DFT results

Formula, Space group, Case, observed, Theory, Remark, Electron affinity χ [eV]
rhombohedral molybdenum disulfide, -, "2D sheet, 1 layer", MoS2 (P63/mmc): electron affinity = 4 eV, LDA, -, 4.30
Ge4Si, C2/m, "(100) surface, 17.1 Å film, hydrogen-capped", -, LDA, -, 3.85
In2GaAlP4(010) surface, Cm, 8.0 Å film, -, GGA-PBEsol, -, 3.86
AlNbN2Br2, Pm, "2D sheet, 2 layers", -, HSE, doubtful, 4.14
Zn2SeS(100) surface, Pmn21, 3.9 Å film, -, GGA-PBEsol, -, 3.20
beta-silicon nitride(0001) surface, -, 7.3 Å film, Si3N4 (amorphous): electron affinity = 2.1 eV, r²SCAN, -, 3.64
rutile titanium dioxide(110) surface, -, 13.0 Å film, "TiO2 (rutile, P42/mnm): electron affinity = 4 eV (single crystal, derived from Au barrier height, assuming effective mass 9 m0, Au Schottky barrier)", r2SCAN+rVV10, -, 5.25
In2GaNAs2, Imm2, "(100) surface, 5.9 Å film", -, GGA-PBE, -, 4.20
Cd2ZnS2Se(100) surface, I-4m2, 8.1 Å film, -, r2SCAN+D3(BJ), -, 3.97
TiSnS4, -, "slab cut parallel to the (110) plane, about 8 Å thick (on the ordered crystal's own axes), with Te for the outermost S", -, GGA-PBE, -, 5.44
ScSbSe2S, -, sheet, -, GGA-PBE, doubtful, 3.68
bismuth telluroiodide (BiTeI), -, "Si_Bi in a sheet, under +0.75% of biaxial strain in its plane, 14.3% Si", -, PBE+D3(BJ), doubtful, 4.84
3R-tungsten disulfide, R3m, "2D sheet, 2 layers", -, LDA, doubtful, 3.93
AlInO3(11-20) surface, R3c, 7.7 Å film, -, GGA-PBEsol, -, 4.84
cotunnite-type barium hydride(010) surface, -, 4.1 Å film, -, optB88-vdW, -, 1.61
α-germanium selenide, Pnma, "2D sheet, 1 layer", GeSe (Pnma): electron affinity = 4.27 eV (ionisation energy less the band gap), LDA, -, 3.90
Ga2TeSe, P3m1, "2D sheet, 2 layers", -, LDA, -, 4.07
CdHgBeTe3(11-20) surface, P3m1, 6.7 Å film, -, GGA-PBE, -, 3.92
TiSiC2(11-20) surface, R3m, 9.5 Å film, -, MS2, -, 3.34
TiSSe, P-3m1, "sheet, 3 layers", -, LDA, doubtful: the reference from which the result counts may be unsound, 6.04
GeBiSbTe4, R3m, "2D sheet, 1 layer", -, HSE, doubtful, 4.09
Pb3Se2Te(010) surface, P21/m, 4.4 Å film, -, r²SCAN, -, 3.28
ScInN2(11-20) surface, P3m1, 5.3 Å film, -, GGA-PBEsol, -, 3.54
m-zirconia(001) surface, -, 5.2 Å film, ZrO2 (phase not stated): electron affinity = 2.5 eV, GGA-PBEsol, -, 3.20
wurtzite cadmium sulfide(11-20) surface, P63mc, 4.2 Å film, CdS (P63mc): electron affinity = 4.5 eV, revPBE, -, 3.52
aluminum tantalate (AlTaO4), Pbcn, "(010) facet, 11.3 Å film", -, GGA-PBEsol, -, 3.76
SrBiSbO6(11-20) surface, P312, 10.9 Å film, -, GGA-PBEsol, -, 5.89
wurtzite indium nitride(11-20) surface, -, 5.3 Å film, InN (P63mc): electron affinity = 5.8 eV (approximate value), HSE, -, 4.58
GaAlP2(010) surface, Pmc21, 6.7 Å film, -, r²SCAN, -, 3.96
CsCNO, Pnma, "(100) surface, 11.7 Å film", -, vdW-DF-cx, -, 1.85
CdSe, -, "(10-10) film, about 11 Å thick, with S for the outermost Se", -, GGA-PBE, -, 4.56
AlGaN2, R-3m, "(10-10) surface, 4.3 Å film", -, GGA-PBE, -, 3.75